Calculated properties

Within DFT (PBEsol), NbRuSi [P-6m2] (+1% biaxial strain in the (10-10) plane) is found to have a volume of 15 A^3/atom. Within DFT (PBEsol), MgZn7S6Se2 [P3m1, trigonal] is found to have an elastic Debye temperature θD of 322.6 K. Within SCAN, Rh3ZnGa2 [P4/mmm, tetragonal] is found to have a density of electronic states g(E) within roughly 0.2 eV on either side of the Fermi level of 0.207 states/eV per atom. Within PBEsol+SOC, Mg3Sc4Ir [P4/mmm] is found to have a density of electronic states g(E) within roughly 0.2 eV on either side of the Fermi level of 0.950 states/eV per atom. LiNbIrIn [F-43m, cubic] was studied in BLYP, where its lowest zone-center optical phonon frequency (negative if imaginary) equals 145.9 cm-1. When SiC (R3m) at ambient pressure is measured, the volume is 10.33 Å³/atom (diffraction). 4H-SiC [P63mc] (at 5 GPa) was studied in GFN1-xTB (tight binding), where its volume equals 11 A^3/atom. Within MS-PBEl, MoSi3C4 [P3m1] (remark: doubtful: it includes the strain energy of another functional's geometry) is found to have a formation enthalpy of 0.0 eV/atom. RhAl3 [Cmcm, orthorhombic] was studied in DFT (PBEsol), where its electrical resistivity at 300 K equals 14 μΩ cm. Within DFT (PBEsol), NbTa3CN3 [P3m1, trigonal] is found to have a K0 of 340 GPa. Rb2H2S [I4/mmm, tetragonal] was studied in r2SCAN meta-GGA (remark: doubtful), where its harmonic mean of the directional hole effective masses equals 2.527 m0. Within r²SCAN+D3(BJ), BeZn3S4 [I-42m, tetragonal] is found to have an effective mass of electrons of 0.24 m0. ZrPd5 [Cmmm, orthorhombic] was studied in r2SCAN meta-GGA, where its mass per unit volume equals 10.99 g/cm3, its avg. NN distance rNN equals 2.784 Å, its a equals 4.002 Å, its unit cell dimension b equals 11.76 Å, its unit-cell edge length c equals 4.003 Å and its ⟨d⟩ from the Zr site to its 12 NNs equals 2.805 Å. In2GaAlP4 [Pm, monoclinic] (-1% uniaxial strain along [010]) was studied in r2SCAN meta-GGA, where its strain energy Es equals 0.809 meV atom⁻¹ and its applied uniaxial stress (σ > 0 for tension) equals -1.132 GPa. Within r²SCAN+D3(BJ), MoVS3Te [P3m1, trigonal] is found to have a density of electronic states g(E) within roughly 0.2 eV on either side of the Fermi level of 0.138 states/eV per atom, an electron spin polarization in an energy window around EF of -54.56 %, a VRH shear modulus G of 31.87 GPa, a VRH-averaged elastic modulus E of 79.32 GPa, a C11 of 177.1 GPa and a C12 of 54.36 GPa. Within DFT (PBEsol), CaAlF6 [Fm-3m, cubic] (+1.5% uniaxial strain along [111], other dimensions held) is found to have a lowest zone-center optical phonon frequency (negative if imaginary) of 56.51 cm-1. Within RS-DDH, LiSc2BiO6 [R3, rhombohedral] is found to have a theoretical bandgap of 4.0 eV. Al4SiGe3P4 [Cm, monoclinic] (-1% biaxial strain in the (001) plane) was studied in DFT (PBEsol) (remark: doubtful), where its static εr equals 13. GeSiC2 [P-4m2] (at 4 GPa) was studied in r2SCAN meta-GGA, where its volume equals 11 A^3/atom. PdSe2 [P21/c] (+2% biaxial strain in the (001) plane) was studied in rVV10, where its lowest zone-center optical phonon frequency (negative if imaginary) equals 60.09 cm-1. In4AuSb4As [Imm2, orthorhombic] was studied in MACE-MPA-0 (machine-learned potential), where its volume equals 33 A^3/atom. Within DFT (PBEsol), K2PtF4 [P4/mmm] is found to have a formation enthalpy of -2.1 eV/atom. Within DFT (PBEsol), NaLuPoTe [P3m1, trigonal] (3 + 3 superlattice) is found to have a K0 of 31 GPa. In the lab, MgS (Fm-3m) shows a volume of 17.61 Å³/atom (diffraction). wurtzite MgS [P63mc, hexagonal] (started as wurtzite) was studied in r2SCAN meta-GGA, where its volume equals 23 A^3/atom. Sc4P3Se [Pm-3m] was studied in DFT-LDA, where its formation enthalpy equals -1.7 eV/atom. Within r²SCAN+rVV10, Ti2As [P4/nmm, tetragonal] is found to have a density of electronic states g(E) within roughly 0.2 eV on either side of the Fermi level of 0.699 states/eV per atom. Fe6ZnSi [P4/mmm, tetragonal] was studied in HISS, where its magnetic moment equals 2.2 μB per atom. Within r2SCAN meta-GGA, Nb3CoMo4 [P4/mmm, tetragonal] is found to have a lowest zone-center optical phonon frequency (negative if imaginary) of 65.35 cm-1. Within LDA (VWN), HfNb3CN3 [Pm-3m, cubic] is found to have a density of electronic states g(E) within roughly 0.2 eV on either side of the Fermi level of 0.456 states/eV per atom. LaNi3Ag2 [Cmmm, orthorhombic] was studied in SG4, where its density of electronic states g(E) within roughly 0.2 eV on either side of the Fermi level equals 0.635 states/eV per atom. Within HISS, Ba2PbV6O18 [C222, orthorhombic] (remark: doubtful: the cell and its end members may not have kept one structure) is found to have a mixing energy relative to BaV2O6 and PbV2O6 in the C222 structure of 5.289 meV atom⁻¹. Lu8Si5C [I-4, tetragonal] was studied in PET-OMat-S (machine-learned potential), where its formation enthalpy equals -0.6 eV/atom. Within SG4, NaIrTe2 [P-3m1, trigonal] is found to have a volume of 25 A^3/atom.